compound; space group; system; expt.; method; remark; result
tetragonal SrMnZnSb; P4/nmm, no. 129; -; -; MACE-MPA-0 (machine-learned potential); "not the ground state; doubtful: it relaxed to a cell whose proportions differ from the given one's by over 8%"; "stiffness matrix element C11 42.61 GPa; stiffness matrix element C12 5.64 GPa; stiffness matrix element C13 19.76 GPa; stiffness matrix element C33 36.30 GPa; stiffness matrix element C44 -12.86 GPa"
tetragonal ordered Ba1.5Ca0.5Ti2O5; I4/mmm, no. 139; using the Ba3EuTi4O10 cell parameters; -; PBEsol+DMFT; -; "largest paramagnetic-state d-shell local moment at long times 0.192 μ_B; max. instantaneous d moment 1.303 μ_B; quasiparticle mass enhancement 1.340"
monoclinic C6H8N2O3; C2/c, no. 15; under an applied pressure of 1.5 GPa; C6H8N2O3 (C2/c): a = 18.747, b = 3.813, c = 20.481 Å (single crystal, 298 K, single-crystal X-ray diffraction, on the paper's own axes); r2SCAN+D3(BJ); -; "length of lattice vector a 18.20 angstrom; lattice constant b 3.460 angstrom; unit-cell parameter c 19.82 angstrom; volumetric mass density 1.687 g cm⁻³; ⟨d_NN⟩ 1.097 angstrom; minimum first-shell coordination distance d_min of N 1.024 angstrom"
YRh2InGe; P4/nmm; -; -; SevenNet-0 (machine-learned potential); -; bulk modulus B_0 124 GPa
trigonal ordered TiReS1.5Te2.5; P3m1, no. 156; -; -; HSE; doubtful; largest single-site spin moment (m_max) 0.917 μ_B
rhombohedral Cd2Zn5Te7; R3m, no. 160; biaxial ε_∥ = -0.5%, (0001) plane; -; GGA-PBEsol; -; calculated E_g 0.8 eV
MoSe2; P-6m2; at 2 GPa; -; r2SCAN+rVV10; -; volume 20 Å^3/atom
monoclinic ordered Rh5Sn0.5Ge2.5; Pm, no. 6; biaxial ε_∥ = +3%, (001) plane; -; GGA-PBEsol; -; "near-Fermi-level density of states (DOS, window half-width ≈ 0.4 eV) 0.558 states/eV per atom; strain energy E_s 19.85 meV/atom; avg. in-plane stress (+ = tension) 6.917 GPa"
Cd2Sn2ZnSe5; R3m; at 3 GPa; -; GGA-PBEsol; -; near-Fermi-level density of states (DOS, window half-width ≈ 0.2 eV) 0.117 states/eV per atom
CdHgZn6Te8; Cm; +1.5% uniaxial strain along [010]; -; GGA-PBEsol; -; "directionally averaged hole effective mass (harmonic mean) 0.193 m_0; strain energy E_s 1.031 meV/atom; uniaxial normal stress (compression negative) 0.792 GPa"
Mn2CoAl; F-43m; -; -; r²SCAN; -; volume 13 Å^3/atom
monoclinic Cu4Ag2Al9; C2/m, no. 12; +1.5% strain along the [010] axis, no transverse cell relaxation; -; EAM (force field); -; "strain energy E_s 1.688 meV/atom; uniaxial normal stress (compression negative) 2.238 GPa"
rhombohedral DyOF; -; -; -; MACE-MPA-0 (machine-learned potential); -; "VRH shear modulus G 70.88 GPa; polycrystalline Young's modulus (Hill) 183.3 GPa; stiffness matrix element C11 238.4 GPa; stiffness matrix element C12 101.5 GPa; stiffness matrix element C13 106.9 GPa; stiffness matrix element C33 220.0 GPa"
hexagonal Ag6ZnGa; P-6m2, no. 187; -; -; EV93; doubtful: the k-mesh, or the interpolation on it, may be too coarse; near-Fermi-level density of states (DOS, window half-width ≈ 0.2 eV) 0.292 states/eV per atom
SnZn7S7Se; P3m1; -; -; GGA-PBEsol; -; 50th-percentile optical transition energy 5.053 eV
monoclinic Ca2Ag2GaSn3; Cm, no. 8; under an applied pressure of 0.5 GPa; -; SOGGA; -; volume 23 Å^3/atom